Computed values

Experimentally, unstrained FeAl (Pm-3m) has an ordered moment of 0 μB (for Fe). DFT-PBEsol predicts that B2 iron monoaluminide (-2% strain applied along the [001] axis) has a density of electronic states g(E) within roughly 0.2 eV on either side of the Fermi level of 1.069 states/eV per atom, a mean Fermi speed of 3.186 10⁵ m/s, a spin polarization around the Fermi energy of -72.45 %, a highest spin moment of any atom of 0.731 Bohr magnetons, an E_strain of 2.972 meV/atom and a uniaxial stress σ (positive in tension) of -3.902 GPa.